{"compound": "Gd3SbO3", "space_group": "C2/m", "system": "at 10 GPa", "method": "HISS", "remark": "not the ground state", "largest on-site spin moment [μ_B]": 6.915}
{"compound": "SrCaCoMoO₆", "space_group": "I4̄, #82", "method": "PBEsol", "electronic density of states near the Fermi level (within about 0.4 eV) [states/eV per atom]": 0.358, "largest on-site spin moment [μ_B]": 2.556}
{"compound": "BTe", "space_group": "P3̄m1, #164", "method": "r2SCAN+D3(BJ)", "median energy of optical transitions [eV]": 4.936}
{"compound": "C₃H₉ClSi", "space_group": "P2₁/m, #11", "system": "pressurized to 1.5 GPa", "method": "vdW-DF3-opt1", "theoretical lowest direct bandgap [eV]": 6.002}
{"compound": "C18H16N2O4", "space_group": "P-1", "system": "at 1.5 GPa", "method": "rVV10", "frequency of the lowest Γ-point optical mode (negative values denote imaginary frequencies) [cm-1]": 70.00}
{"compound": "Mg₅Ag₆Ga", "space_group": "Immm, #71", "method": "HSE06", "enthalpy of formation [eV/atom]": -0.20}
{"compound": "C2Sb2O6S2", "space_group": "C2/c", "system": "at 6 GPa", "method": "HSE06+D3(BJ)", "remark": "without LO-TO splitting", "top zone-centre optical mode [cm-1]": 1675}
{"compound": "delafossite CuAlO₂", "space_group": "R3̄m, #166", "system": "-2% axial strain in the [0001] direction", "method": "r2SCAN", "remark": "doubtful", "hole conductivity effective mass (directional harmonic mean) [m0]": 3.128, "lab value": "unstrained CuAlO2 (delafossite 3R, R-3m): hole mass 0.6 m_e (single crystal, in the basal plane, 300 K, ARPES)"}